Task: estimate the PBEsol result for TiCo (P4/nmm).
Answer: ρ_calc 6.785 g/cm3, average nearest-neighbor distance ⟨dNN⟩ 2.389 Å, length of lattice vector a 3.107 Å, c lattice constant 5.417 Å and mean bond length between the Co site and its 9 nearest neighbours 2.559 Å

Task: estimate the PBE result for Sc3InN4 (P-43m) (-0.5% biaxial strain in the (111) plane).
Answer: volume 14.9 Å3/atom

Q: What does PET-OMat-S (machine-learned potential) give for TiCrWN₃ (P3m1) (P = 6 GPa)?
A: The volume is 9.3 Å3/atom.

Q: What does LDA give for VMoS4 (P-6m2) (on the lattice of TaMoS4)?
A: The DOS near EF (about ±0.2 eV) is 0.460 states/eV per atom, the spin polarization P close to the Fermi level is -27.68 % and the maximum local spin moment is 0.486 μ_B.

Q: What does PBE0@PBE give for beta-quartz SiO₂ (uniaxial strain ε = +1% along [0001])?
A: The computed min. direct gap is 8.281 eV.
As measured, unstrained SiO2 (P42/mnm) has an optical gap of 8.75 eV (single crystal, 290 K, optical absorption threshold).

Q: What does PBE give for Sr2AlVO6 (P4/mmm)?
A: The computed Eg is 0.00 eV.

Q: What does MACE-MPA-0 (machine-learned potential) give for ZrNbO₄ (P-4m2) (remark: without LO-TO splitting)?
A: The maximum zone-center phonon frequency (no LO-TO splitting) is 566 cm^-1.

Task: estimate the PBEsol result for TaNbCN (Amm2) (Pm before optimization).
Answer: E_form -0.92 eV per atom

Task: estimate the PBE result for MgLi₂Sn (Fm-3m).
Answer: DOS near EF (about ±0.2 eV) 0.235 states/eV per atom and Fermi velocity averaged over the Fermi surface 8.007 10⁵ m/s

Task: estimate the SevenNet-0 (machine-learned potential) result for Sr2AlNbO6 (P4/mmm).
Answer: bulk modulus K 165 GPa

Q: What does GW (G0W0 from PBE) give for NaLiClBr (R3m) (P = 0.5 GPa)?
A: The computed min. direct gap is 7.056 eV.

Q: What does HSE03 give for β-Si3N4 (P63/m)?
A: The computed Eg is 5.47 eV.
As measured, Si3N4 (amorphous) has a band gap of 5.0 eV (stoichiometric).

Task: estimate the PBEsol result for SrBaMg₄Sb₄ (P2/m) (remark: doubtful).
Answer: computed Eg 0.79 eV

Q: What does PET-OMAD-S (machine-learned potential) give for WZrS3Se (P3m1) (remark: doubtful: it includes the strain energy of another functional's geometry)?
A: The E_form is -0.96 eV per atom.

Q: What does r2SCAN give for PbZn₄SeTe₄ (R3m)?
A: The ρ_calc is 5.809 g/cm3, the average nearest-neighbor distance ⟨dNN⟩ is 2.639 Å, the length of lattice vector a is 4.292 Å, the c lattice constant is 56.88 Å and the mean bond length between the Zn site and its 4 nearest neighbours is 2.617 Å.

Q: What does PBEsol give for SrHfPt2Ga2 (Imm2) (at 0.5 GPa)?
A: The computed Eg is 0.00 eV.

Task: estimate the PET-OMat-S (machine-learned potential) result for SnSi₃C₂Ge₂ (P3m1).
Answer: E_form 0.43 eV per atom

Q: What does HSE06@PBE give for LaLuO₃ (P3m1) (uniaxial strain ε = +1.5% along [11-20]) (remark: doubtful: the k-points may have missed a band edge, or a crossing of bands)?
A: The computed Eg is 5.99 eV.
Experimentally, unstrained LaLuO3 (perovskite, Pnma) has an optical gap of 5.6 eV.

Q: What does PBE give for Ca₂Co₂Ga (C2/c)?
A: The volume is 19.4 Å3/atom.

Q: What does HSE03 give for a 2D sheet of MoSSe?
A: The IP is 5.85 eV.

Q: What does PBEsol give for Ba₂TiZrO₆ (P4/mmm) (uniaxial strain ε = +1% along [100])?
A: The computed min. direct gap is 2.317 eV.

Task: estimate the PET-OMAD-S (machine-learned potential) result for rock-salt CsCl (Fm-3m).
Answer: volume 40.9 Å3/atom
As measured, it has a volume of 43.24 Å³/atom (diffraction).

Task: estimate the vdW-DF-C09 result for a 2D sheet of In₂SbF (remark: doubtful).
Answer: IP 3.90 eV

Task: estimate the Stillinger-Weber (force field) result for Cd₂ZnSe₃ (I-4m2) (ε_biax = +2% in the (001) plane).
Answer: volume 26.5 Å3/atom

Q: What does PBEsol give for rock-salt PbS (remark: doubtful: the gap is so narrow that the bands may be crossed or inverted)?
A: The computed Eg is 0.12 eV.
When it is measured, the band gap is 0.41 eV (direct).

Q: What does SevenNet-0+D3(BJ) (machine-learned potential) give for Mg2GeHfO6 (R3)?
A: The E_form is -2.75 eV per atom.

Q: What does PBEsol give for HgGeSeTe (P4/mmm)?
A: The DOS near EF (about ±0.2 eV) is 0.325 states/eV per atom and the Fermi velocity averaged over the Fermi surface is 6.318 10⁵ m/s.

Q: What does PET-OMat-S (machine-learned potential) give for TaNbSb2 (Cm)?
A: The E_form is -0.03 eV per atom.

Q: What does RPBE give for fluorite HfO₂ (P = 4 GPa)?
A: The computed Eg is 3.92 eV.
As measured, HfO2 (phase not stated) has a band gap of 6.0 eV (gate oxide).

Q: What does MACE-MPA-0 (machine-learned potential) give for K₂Zn₆O₇ (P4₂/mnm)?
A: The volume is 13.8 Å3/atom.
Measurements on K2Zn6O7 (P42nm) find a volume of 13.20 Å³/atom (diffraction).

Task: estimate the PBE result for CsBaSb4 (Pm) (-0.5% biaxial strain in the (100) plane).
Answer: computed Eg 0.00 eV

Q: What does PBEsol give for B35 FeGe (+1.2% [0001]/[1-100] shear strain)?
A: The magnetization M is 0.64 Bohr magnetons per atom.
In experiments on unstrained FeGe (B20, P213), the saturation moment per atom is 0.5 μB (bulk, field-saturated helimagnet).